Calculated properties

Experiment gives SnCo2Ti (Fm-3m) an ordered moment of 1.03 μB (for Co, Moment per Co).
Task: estimate the GGA-PBEsol result for SnCo₂Ti in I4/mmm, #139.
Answer: near-Fermi-level density of states (DOS, window half-width ≈ 0.4 eV) 0.545 states/eV per atom, spin polarization near the Fermi level 1.90 %, Γ-point frequency of the computational cell's topmost phonon branch 267.1 cm⁻¹ and highest spin moment of any atom 1.033 μB

Q: What does PBEsol+DMFT give for NbHf₂Ge in P4/mmm, #123?
A: The highest long-lived on-site d-electron moment in the paramagnetic (PM) phase is 0.150 μB, the maximum equal-time d-shell moment is 1.719 μB and the effective mass enhancement is 1.052.

Q: What does PET-OMAD-S (machine-learned potential) give for ScLaSi in I4/mmm, #139 (remark: without LO-TO splitting)?
A: The highest-frequency Γ mode without LO–TO splitting is 306 cm⁻¹.

Q: What does r2SCAN+SOC give for GaNi₃La₂ in P-6m2, #187?
A: The near-Fermi-level density of states (DOS, window half-width ≈ 0.2 eV) is 0.838 states/eV per atom.

Q: What does HSE06 hybrid DFT give for Al₄NPAs₂ in P-42m, #111?
A: The cell volume per atom is 18.4 Å³/atom.

Q: What does r2SCAN meta-GGA give for Al₃GaN₃P in Amm2, #38?
A: The cell volume per atom is 12.7 Å³/atom.

Q: What does AM05 give for Ru₂ZrSc in Fm-3m, #225?
A: The near-Fermi-level density of states (DOS, window half-width ≈ 0.2 eV) is 0.420 states/eV per atom and the ⟨vF⟩ is 6.690 10⁵ m/s.

Task: estimate the mBEEF result for CuPtBa₂Sb₂ in P-6m2, #187.
Answer: cell volume per atom 29.4 Å³/atom

Q: What does DFT-LDA give for ZnBa₂O₃ in Pnma, #62?
A: The conduction-band effective mass is 0.31 m_0.

Q: What does HISS give for ZnY₄Si₃ in P4/mmm, #123?
A: The near-Fermi-level density of states (DOS, window half-width ≈ 0.2 eV) is 0.583 states/eV per atom.

Q: What does GGA-PBEsol give for barium aluminum niobate in Fm-3m, #225?
A: The static k value is 26.4.

Task: estimate the r2SCAN meta-GGA result for Pt3Zn in Cmmm.
Answer: electron-phonon resistivity at 300 K 7.2 uOhm cm